DFT results

DFT (PBEsol) predicts that Na2AgI2Cl (Immm, orthorhombic) has a bulk modulus of 23 GPa. PET-MAD-S 1.6 (machine-learned potential) predicts that CaAuBi2 (P4/nmm, tetragonal) has a bulk modulus of 49 GPa. EAM (force field) gives FePtNi2 (Pm) a bulk modulus of 193 GPa. PET-OMat-S (machine-learned potential) gives Cr3Au5 (Cmmm, orthorhombic) (remark: not the ground state) a bulk modulus of 118 GPa. DFT (PBEsol) predicts that A15 Nb3Te has a bulk modulus of 183 GPa. MACE-MPA-0 (machine-learned potential) gives V5Si (Cmmm, orthorhombic) a bulk modulus of 182 GPa. PET-OMat-S (machine-learned potential) predicts that CaNi3PdGa6 (Amm2) has a bulk modulus of 101 GPa. PET-MAD-S 1.6+D3(BJ) (machine-learned potential) predicts that HgZn2CdS4 (Pm) has a bulk modulus of 66 GPa. DFT (PBEsol) predicts that Hf3Ti2In (Cmmm) has a bulk modulus of 111 GPa. AM05 predicts that Cu3ScIn2O6 (C2/m) has a bulk modulus of 128 GPa. SevenNet-0 (machine-learned potential) predicts that ordered Bi2Se0.5Te2.5 (C2/m, monoclinic) has a bulk modulus of 20 GPa. SevenNet-l3i5 (machine-learned potential) gives Hf2Zr2C2SO (P2/m, monoclinic) a bulk modulus of 193 GPa. DFT (PBEsol) gives Fe2CoNi4 (I4/mmm, tetragonal) a bulk modulus of 208 GPa. DFT (PBEsol) predicts that Hg2SiTe4 (I-42m) has a bulk modulus of 26 GPa. SevenNet-0 (machine-learned potential) predicts that Au4AgSn (C2/m, monoclinic) has a bulk modulus of 95 GPa. DFT (PBEsol) predicts that Hf3Nb3CoSb2 (P-62m, hexagonal) has a bulk modulus of 159 GPa. DFT (PBEsol) gives AgCuAl3 (P-3m1, trigonal) a bulk modulus of 101 GPa. PET-MAD-S 1.6 (machine-learned potential) predicts that BeZnGe2As4 (C2, monoclinic) has a bulk modulus of 68 GPa. DFT (PBEsol) predicts that SrCa4Ag2 (P21/m) has a bulk modulus of 25 GPa. DFT (PBEsol) gives Mg3HfTi2N6 (C2/m, monoclinic) a bulk modulus of 205 GPa. DFT (PBEsol) predicts that Hf2PdCu (P4/mmm, tetragonal) has a bulk modulus of 155 GPa. SevenNet-0 (machine-learned potential) gives CsRu2As2 (I4/mmm, tetragonal) a bulk modulus of 37 GPa. DFT (r2SCAN) gives NbSnPb (Cc, monoclinic) a bulk modulus of 96 GPa. DFT (PBEsol) predicts that WIr5Al4 (P4/mmm, tetragonal) has a bulk modulus of 266 GPa. EAM (force field) gives TiPtPdAu (I-4m2, tetragonal) a bulk modulus of 172 GPa. MACE-MPA-0 (machine-learned potential) predicts that BaIrGe (P4/nmm, tetragonal) has a bulk modulus of 27 GPa. EAM (force field) predicts that Ta6Mo3W2Co (Immm) has a bulk modulus of 205 GPa. PET-MAD-S 1.6 (machine-learned potential) gives ordered Ba2Sn0.25Ge0.75P2 (P1, triclinic) a bulk modulus of 38 GPa. PET-OMat-S (machine-learned potential) gives L10 AuCu (P4/mmm) a bulk modulus of 139 GPa. When AuCu (alloy, Fm-3m) is measured, the bulk modulus is 163 GPa ((C11+2C12)/3 from measured elastic constants). DFT (PBEsol) gives In5S7 (C2/m) a bulk modulus of 40 GPa. PET-OMat-S (machine-learned potential) predicts that Ca2RhAl3 (P6_3/mmc, hexagonal) has a bulk modulus of 67 GPa. DFT (PBEsol) gives Ca4PtAu (P4/mmm, tetragonal) a bulk modulus of 42 GPa.